hexagonal InNi2 (P63/mmc); PW91; average volume per atom 14.1 Å^3/atom [measured: volume 13.56 Å³/atom (diffraction)]
K3B2Nb3O12 (P31m); DFT (PBEsol); average volume per atom 13.2 Å^3/atom [measured: volume 13.16 Å³/atom (diffraction)]
CSi3 (Imm2); GFN1-xTB (tight binding); average volume per atom 16.2 Å^3/atom
Mg2SiGeO6 (Cm); rigid-ion Morse (force field); average volume per atom 10.7 Å^3/atom
beta-Si3N4; PET-MAD-S 1.6+D3(BJ) (machine-learned potential); average volume per atom 10.3 Å^3/atom [measured: volume 10.40 Å³/atom (295 K, diffraction)]
MgSnO2 (P4/nmm); AM05; average volume per atom 14.0 Å^3/atom
TiSrO3 (Amm2); PET-OMAD-S (machine-learned potential); average volume per atom 11.8 Å^3/atom [measured: TiSrO3 (Pm-3m): volume 11.85 Å³/atom (diffraction)]
hcp Pt (P63/mmc), +3% biaxial strain in the (0001) plane; DFT (PBE); average volume per atom 16.1 Å^3/atom [measured: unstrained Pt (Fm-3m): volume 15.08 Å³/atom (diffraction)]
CdZnS2 (I-42d); MACE-MPA-0 (machine-learned potential); average volume per atom 23.0 Å^3/atom
BiCuSbCl (R3m), at a pressure of 1 GPa; PBE+D3(BJ); average volume per atom 28.7 Å^3/atom
SiC (Imm2), -1.5% biaxial strain in the (001) plane; DFT (PBEsol); average volume per atom 10.7 Å^3/atom [measured: unstrained SiC (R3m): volume 10.35 Å³/atom (diffraction)]
ZnCdSe2 (P3m1); DFT (PBE); average volume per atom 26.6 Å^3/atom